| Formula | Symmetry | Theory | Volume per atom [Å3/atom] | experiment |
|---|---|---|---|---|
| Fe5 Hf1 Ta4 | P4/mmm | r²SCAN | 14.6 | - |
| perovskite-type GdRh3B | - | r²SCAN | 14.7 | volume 14.64 Å³/atom (diffraction) |
| Ge2 K3 Pa1 Te6 | C2/m | r²SCAN+rVV10 | 33.9 | - |
| NdCl3·6H2O | P2/c | r²SCAN+rVV10 | 11.2 | volume 11.48 Å³/atom (100 K, diffraction) |
| indium | R-3m | r²SCAN | 26.3 | In (I4/mmm): volume 26.14 Å³/atom (diffraction) |
| Cl6 Cs2 Ir1 K1 | Fm-3m | r²SCAN+rVV10 | 29.2 | - |
| Mg2 Pd3 Zr1 | P-3m1 | r²SCAN | 16.9 | - |
| Cr2 O8 Sr3 | P1 | r²SCAN+U | 13.8 | Cr2 O8 Sr3 (R-3m): volume 13.89 Å³/atom (diffraction) |
| Fe1 Ge1 Rh1 | P4/nmm | r²SCAN | 13.6 | - |
| Rh5 Ta4 Zn1 | P4/mmm | r²SCAN | 15.2 | - |
| Cs1 O1 S2 V2 | P4/mmm | r²SCAN | 19.9 | - |
| Al1 S5 Y7 | Cmcm | r²SCAN | 22.9 | - |
| Co2 Ir1 Rh1 Si2 Ti2 | P-4m2 | r²SCAN | 13.0 | - |
| Ag3 Sr3 Zn8 | Immm | r²SCAN | 20.5 | - |
| Al10 La1 Rh2 | Cmcm | r²SCAN | 16.5 | - |
| chromium diboride | P63/mmc | r²SCAN | 7.8 | CrB2 (P6/mmm): volume 7.82 Å³/atom (diffraction) |
| C2 Ga2 Nb1 Zr3 | P3m1 | r²SCAN | 16.3 | - |
| K3Co(NO2)6 | Fm-3 | r²SCAN+U | 12.9 | volume 13.01 Å³/atom (diffraction) |
| MnAu5 | P4/mmm | r²SCAN | 17.2 | - |
| Ca2 I2 Te1 | P-3m1 | r²SCAN+rVV10 | 37.0 | - |
| Ag5 Ba6 Sn1 | Immm | r²SCAN | 34.9 | - |
| F5 Ra1 Rh1 | Immm | r²SCAN | 15.0 | - |
| Pd6P | P21/c | r²SCAN | 15.0 | volume 14.72 Å³/atom (diffraction) |
| Cu1 Ni9 Pt2 | P4/mmm | r²SCAN | 11.5 | - |